Computed values

Within r2SCAN, Ni7ZnP2 (No. 139) is found to have a net magnetic moment of 0.00 μB per atom.

Mn3NiSb3 (No. 62) was studied in r2SCAN, where its largest atomic moment equals 3.85 μB, its magnetisation equals 0.97 T, its size of the spin polarisation at Fermi level equals 13 % and its lead of parallel spins over the best other order equals 36 meV per magnetic atom.

CoNi (No. 51) was studied in r2SCAN, where its largest atomic moment equals 2.04 μB, its magnetisation equals 1.45 T, its size of the spin polarisation at Fermi level equals 52 % and its lead of parallel spins over the best other order equals 102 meV per magnetic atom. In experiments on Co0.5Ni0.5 (alloy, Fm-3m), the saturation moment per atom is 1.14 μB. In experiments on CoNi (alloy, Fm-3m), the ordered moment is 1.8 μB (for Co, neutron diffuse scattering).

Within HSE06, ScZr2O4N (No. 63) is found to have a theoretical least direct gap of 4.73 eV.

Within r2SCAN, the (110) surface of NiGe2 (Cmce) (no spin) is found to have a work function of 4.69 eV.

Within r2SCAN, KTlZrF8 (No. 15) is found to have a hole self-trapping energy of 1.72 eV and a depth of the self-trapped hole's level of 3.76 eV.

Within r2SCAN, BaPbAl4O2(BO3)4 (No. 2) is found to have a volume of 12.9 Å³ per atom.

GaVO4 (gallium vanadate) (No. 137) was studied in r2SCAN, where its density equals 4.57 g/cm³, its energy above competing phases equals 40 meV/atom and its cohesive energy equals 5.44 eV/atom.

Within r²SCAN+rVV10, KBa6TiRu4O18 (No. 164) is found to have a formation energy of -2.36 eV per atom.

Ta4VO5(AsO4)5 (No. 85) was studied in r²SCAN+D4, where its density equals 6.12 g/cm³ and its energy above competing phases equals 5 meV/atom.

Within r²SCAN+rVV10, CsBe6Si9P15 (No. 12) is found to have a net magnetic moment of 0.00 μB per atom.

NaNbTe2 (P63/mmc) was studied in r²SCAN+rVV10, where its volume equals 25.1 Å³ per atom.

Ag12Cu4TeBr15 (No. 217) was studied in r2SCAN, where its density equals 5.24 g/cm³, its energy above competing phases equals 43 meV/atom, its cohesive energy equals 2.63 eV/atom and its states at Fermi level equals 0.32 per eV per atom.

Within PBEsol, Na3Mg2NbO6 (No. 12) is found to have a theoretical band gap of 3.76 eV.

Er2OS2 (No. 14) was studied in r2SCAN (remark: 4f moments left out), where its net magnetic moment equals 0.00 μB per atom.

Within r²SCAN+rVV10, Al2Te5 (C2/m) is found to have a theoretical excess of a free layer's least direct gap over its band gap of 0.16 eV, a depth of a free layer's highest filled level below the vacuum's of 5.16 eV, a step in the vacuum level across a free layer of 0.00 eV, a theoretical excess of a free layer's band gap over the crystal's of 0.41 eV and a net moment of a free layer of 0 μB per nm².